Computed values

dimolybdenum boride (111) surface (I4/m, #87)
functional: r²SCAN
work function: 4.20 eV

gadolinium orthoferrite (R3c, #161)
functional: r2SCAN+U
volume: 11.7 Å³ per atom
experiment: GdFeO3 (Pnma): volume = 11.50 Å³/atom (diffraction)